{"compound": "trigonal TaWSe₃Te", "space_group": "P3m1, No. 156", "method": "rev-vdW-DF2", "average volume per atom [Å3/atom]": 22.5}
{"compound": "RuNiSi4", "space_group": "R-3m", "system": "at 5 GPa", "method": "r2SCAN meta-GGA", "average volume per atom [Å3/atom]": 13.5}
{"compound": "tetragonal In₂AsSb", "space_group": "P4̄m2, No. 115", "method": "RPBE", "average volume per atom [Å3/atom]": 34.4}
{"compound": "trigonal Sn₂SSe₃", "space_group": "P3m1, No. 156", "system": "(0001) in-plane biaxial strain of -1%", "method": "DFT-LDA", "average volume per atom [Å3/atom]": 23.5}
{"compound": "L21 Ru₂FeSn", "method": "PET-OMat-S (machine-learned potential)", "average volume per atom [Å3/atom]": 15.1, "measured": "volume = 14.91 Å³/atom (diffraction)"}
{"compound": "rhombohedral LiTi₈O₁₃", "space_group": "R3̄, No. 148", "system": "at a pressure of 4 GPa", "method": "GFN1-xTB (tight binding)", "average volume per atom [Å3/atom]": 9.2}
{"compound": "wurtzite BP", "space_group": "P63mc", "method": "GGA-PBEsol", "average volume per atom [Å3/atom]": 11.5, "measured": "BP (F-43m): volume = 11.68 Å³/atom (diffraction)"}
{"compound": "tetragonal Ag₂GaAlS₄", "space_group": "I4̄, No. 82", "system": "(001) in-plane biaxial strain of +0.8%", "method": "GGA-PBEsol", "average volume per atom [Å3/atom]": 20.9}
{"compound": "rock-salt VC", "space_group": "Fm3̄m, No. 225", "method": "SevenNet-0 (machine-learned potential)", "average volume per atom [Å3/atom]": 9.0, "measured": "volume = 9.14 Å³/atom (diffraction)"}
{"compound": "Ta2O5", "space_group": "Pmmn", "system": "-1% biaxial strain in the (001) plane", "method": "GGA-PBE", "average volume per atom [Å3/atom]": 13.9, "measured": "unstrained Ta2O5 (Pmmm): volume = 12.73 Å³/atom (diffraction)"}
{"compound": "fluorite CdF2", "space_group": "Fm-3m", "system": "-2% biaxial strain in the (111) plane", "method": "PET-OMat-S (machine-learned potential)", "average volume per atom [Å3/atom]": 13.7, "measured": "unstrained CdF2 (Fm-3m): volume = 13.03 Å³/atom (diffraction)"}
{"compound": "rhombohedral Cd₂TiSnO₆", "space_group": "R3, No. 146", "system": "(0001) in-plane biaxial strain of +2%", "method": "PET-OMAD-S (machine-learned potential)", "average volume per atom [Å3/atom]": 12.6}
{"compound": "V2NbTa2C5", "space_group": "Imm2", "method": "r2SCAN meta-GGA", "average volume per atom [Å3/atom]": 10.4}
{"compound": "monoclinic Sb₅AlP₆", "space_group": "Pm, No. 6", "method": "PET-OMat-S (machine-learned potential)", "average volume per atom [Å3/atom]": 23.2}
{"compound": "GeTi3O8", "space_group": "P312", "method": "GGA-PBEsol", "average volume per atom [Å3/atom]": 23.1}
{"compound": "rhombohedral CdZnO₂", "space_group": "R3m, No. 160", "system": "at a pressure of 6 GPa", "method": "PET-OMat-S (machine-learned potential)", "average volume per atom [Å3/atom]": 13.8}